## PrMnGe (space group P4/nmm, #129)
PBEsol results
mean atomic volume: 18.9 Å³/atom

## MgZn5Ge3O12 (space group P1, #1)
SevenNet-l3i5 (machine-learned potential) results
mean atomic volume: 13.9 Å³/atom

## CdZnSeTe (space group Cc, #9)
PBEsol results
mean atomic volume: 27.8 Å³/atom

## Pb5SSe3Te (space group I4mm, #107)
PBEsol results
mean atomic volume: 29.0 Å³/atom

## CoCu5Al (space group I4mm, #107)
EAM (force field) results
mean atomic volume: 12.5 Å³/atom

## Zr2TaSe4STe (space group Cm)
r2SCAN+D3(BJ) results
mean atomic volume: 24.9 Å³/atom

## Sr2ZnGe2OS6 (space group P-421m)
r2SCAN results
mean atomic volume: 23.1 Å³/atom
measured: volume 22.92 Å³/atom (293 K, diffraction)

## HfTa3Ge2 (space group Fmm2)
r2SCAN results
mean atomic volume: 17.2 Å³/atom

## Rb2CuTaS4 (space group Fddd)
PBEsol results
mean atomic volume: 27.4 Å³/atom
measured: volume 28.19 Å³/atom (diffraction)

## AlB2As2Sb (space group P3m1, #156)
r2SCANh results
mean atomic volume: 18.2 Å³/atom

## Zn2TaNb3N8 (space group R-3m)
LDA results
mean atomic volume: 11.5 Å³/atom

## Ru4NiAl3Ge2 (space group C2/m, #12)
PBEsol results
mean atomic volume: 13.0 Å³/atom